With HSE, we obtain for In5AuS8 [F-43m] a calculated Eg (direct) of 0.71 eV.

Calculations on MgB2C2 [Pbcn] with HSE yield a calculated Eg (direct) of 1.80 eV.

In experiments on Ga0.25Al0.75As (alloy, F-43m), the smallest direct gap is 2.42 eV (300 K, Schottky barrier photoresponse). Calculations on Al3GaAs4 [P-43m] with HSE yield a calculated Eg (direct) of 2.08 eV.

With r²SCAN, we obtain for FeMn5As4 [I222] a calculated Eg (direct) of 0.54 eV.

With HSE, we obtain for LiSiBS4 [I-4] a calculated Eg (direct) of 3.99 eV.

Calculations on AlSm3GeS7 [P6_3] with HSE (remark: 4f levels left out) yield a calculated Eg (direct) of 1.95 eV.

Calculations on MoLu2O6 [P321] with HSE yield a calculated Eg (direct) of 3.81 eV.

Experiment gives GaSb (P63mc) a band gap of 0.84 eV (nanostructure, monochromated valence EELS onset). Calculations on wurtzite GaSb with HSE yield a calculated Eg (direct) of 0.71 eV.